Computed values

LiBO2 in I-42d, #122 by AMSET without the carriers' screening of phonons (r2SCAN's bands fitted to HSE06's, with spin-orbit coupling) → electron mobility at 300 K (AMSET) 194 cm2/V·s, AMSET power factor at 300 K and optimal electron doping 3.4 μW/(cm K²), Seebeck coefficient calculated with AMSET at 300 K and an electron concentration of 10¹⁹ cm⁻³ -186 μV K⁻¹, maximum figure of merit zT under electron doping at 300 K using an assumed lattice thermal conductivity 0.10, μe (AMSET, 300 K, second-best axis) 173 cm2/V·s, intrinsic electron–polar-phonon scattering rate at 300 K 13.4 per ps
chalcopyrite GaAgS2 in I-42d, #122 by AMSET without the carriers' screening of phonons (r2SCAN's bands fitted to HSE06's, with spin-orbit coupling) → electron mobility at 300 K (AMSET) 318 cm2/V·s, AMSET power factor at 300 K and optimal electron doping 3.0 μW/(cm K²), Seebeck coefficient calculated with AMSET at 300 K and an electron concentration of 10¹⁹ cm⁻³ -115 μV K⁻¹, maximum figure of merit zT under electron doping at 300 K using an assumed lattice thermal conductivity 0.08, μe (AMSET, 300 K, second-best axis) 301 cm2/V·s, intrinsic electron–polar-phonon scattering rate at 300 K 23.2 per ps
OsSbTe in P21/c, #14 by AMSET without the carriers' screening of phonons (r2SCAN's bands fitted to HSE06's, with spin-orbit coupling) → electron mobility at 300 K (AMSET) 22 cm2/V·s, AMSET power factor at 300 K and optimal electron doping 5.8 μW/(cm K²), Seebeck coefficient calculated with AMSET at 300 K and an electron concentration of 10¹⁹ cm⁻³ -331 μV K⁻¹, maximum figure of merit zT under electron doping at 300 K using an assumed lattice thermal conductivity 0.15, μe (AMSET, 300 K, second-best axis) 17 cm2/V·s, intrinsic electron–polar-phonon scattering rate at 300 K 42.3 per ps
S4N2 in P42nm by AMSET without the carriers' screening of phonons (r2SCAN's bands fitted to HSE06's, with spin-orbit coupling) → electron mobility at 300 K (AMSET) 13 cm2/V·s, AMSET power factor at 300 K and optimal electron doping 3.0 μW/(cm K²), Seebeck coefficient calculated with AMSET at 300 K and an electron concentration of 10¹⁹ cm⁻³ -379 μV K⁻¹, maximum figure of merit zT under electron doping at 300 K using an assumed lattice thermal conductivity 0.08, μe (AMSET, 300 K, second-best axis) 16 cm2/V·s, intrinsic electron–polar-phonon scattering rate at 300 K 63.6 per ps
Zn3TeS2 in Cc, #9 by AMSET without the carriers' screening of phonons (r2SCAN's bands fitted to HSE06's, with spin-orbit coupling) → electron mobility at 300 K (AMSET) 355 cm2/V·s, AMSET power factor at 300 K and optimal electron doping 2.8 μW/(cm K²), Seebeck coefficient calculated with AMSET at 300 K and an electron concentration of 10¹⁹ cm⁻³ -103 μV K⁻¹, maximum figure of merit zT under electron doping at 300 K using an assumed lattice thermal conductivity 0.08, μe (AMSET, 300 K, second-best axis) 352 cm2/V·s, intrinsic electron–polar-phonon scattering rate at 300 K 27.6 per ps
monoclinic Cu2GeS3 by AMSET without the carriers' screening of phonons (r2SCAN's bands fitted to HSE06's, with spin-orbit coupling) → electron mobility at 300 K (AMSET) 906 cm2/V·s, AMSET power factor at 300 K and optimal electron doping 7.4 μW/(cm K²), Seebeck coefficient calculated with AMSET at 300 K and an electron concentration of 10¹⁹ cm⁻³ -125 μV K⁻¹, maximum figure of merit zT under electron doping at 300 K using an assumed lattice thermal conductivity 0.20, μe (AMSET, 300 K, second-best axis) 826 cm2/V·s, intrinsic electron–polar-phonon scattering rate at 300 K 7.7 per ps; vs experiment: Cu2GeS3 (tetragonal): electron mobility 360 cm²/(V s) (298 K)
chalcopyrite MgGeAs2 by AMSET without the carriers' screening of phonons (r2SCAN's bands fitted to HSE06's, with spin-orbit coupling) → electron mobility at 300 K (AMSET) 2726 cm2/V·s, AMSET power factor at 300 K and optimal electron doping 7.5 μW/(cm K²), Seebeck coefficient calculated with AMSET at 300 K and an electron concentration of 10¹⁹ cm⁻³ -78 μV K⁻¹, maximum figure of merit zT under electron doping at 300 K using an assumed lattice thermal conductivity 0.20, μe (AMSET, 300 K, second-best axis) 2389 cm2/V·s, intrinsic electron–polar-phonon scattering rate at 300 K 5.1 per ps
In2BaAs2 in P2/m, #10, temperature: 300, bands: hse06, carriers: electrons, doping: 18 by AMSET without the carriers' screening of phonons (r2SCAN's bands fitted to HSE06's, with spin-orbit coupling) → electron mobility at 300 K (AMSET) 519 cm2/V·s, μe (AMSET, 300 K, second-best axis) 649 cm2/V·s, fraction of electron scattering due to polar phonons in the pure crystal at 300 K 98 %, intrinsic electron–polar-phonon scattering rate at 300 K 26.8 per ps, μe (AMSET, n = 10¹⁸ cm⁻³, T = 300 K) 421 cm2/V·s, AMSET electrical conductivity at 300 K and an electron concentration of 10¹⁸ cm⁻³ 67 S/cm
orthorhombic SnSrO3 in Pnma, #62, temperature: 300, carriers: electrons, doping: 19 by AMSET in r2SCAN with spin-orbit coupling → electron mobility at 300 K (AMSET) 76 cm2/V·s, Seebeck coefficient calculated with AMSET at 300 K and an electron concentration of 10¹⁹ cm⁻³ -139 μV K⁻¹, AMSET power factor at 300 K and optimal electron doping 3.1 μW/(cm K²); vs experiment: electron mobility 55 cm²/(V s) (n-type)
In4Sb2S9 in P-3c1, #165 by AMSET without the carriers' screening of phonons (r2SCAN's bands fitted to HSE06's, with spin-orbit coupling) → electron mobility at 300 K (AMSET) 45 cm2/V·s, AMSET power factor at 300 K and optimal electron doping 11.4 μW/(cm K²), Seebeck coefficient calculated with AMSET at 300 K and an electron concentration of 10¹⁹ cm⁻³ -308 μV K⁻¹, maximum figure of merit zT under electron doping at 300 K using an assumed lattice thermal conductivity 0.27, μe (AMSET, 300 K, second-best axis) 48 cm2/V·s, intrinsic electron–polar-phonon scattering rate at 300 K 71.9 per ps
chalcopyrite CdSnP2 in I-42d by AMSET without the carriers' screening of phonons (r2SCAN's bands fitted to HSE06's, with spin-orbit coupling) → electron mobility at 300 K (AMSET) 2602 cm2/V·s, AMSET power factor at 300 K and optimal electron doping 6.9 μW/(cm K²), Seebeck coefficient calculated with AMSET at 300 K and an electron concentration of 10¹⁹ cm⁻³ -70 μV K⁻¹, maximum figure of merit zT under electron doping at 300 K using an assumed lattice thermal conductivity 0.18, μe (AMSET, 300 K, second-best axis) 2479 cm2/V·s, intrinsic electron–polar-phonon scattering rate at 300 K 6.3 per ps; vs experiment: electron mobility 2000 cm²/(V s) (295 K)
pyrite-type CdSe2 by AMSET without the carriers' screening of phonons (r2SCAN's bands fitted to HSE06's, with spin-orbit coupling) → electron mobility at 300 K (AMSET) 38 cm2/V·s, AMSET power factor at 300 K and optimal electron doping 13.2 μW/(cm K²), Seebeck coefficient calculated with AMSET at 300 K and an electron concentration of 10¹⁹ cm⁻³ -355 μV K⁻¹, maximum figure of merit zT under electron doping at 300 K using an assumed lattice thermal conductivity 0.32, μe (AMSET, 300 K, second-best axis) 38 cm2/V·s, intrinsic electron–polar-phonon scattering rate at 300 K 86.3 per ps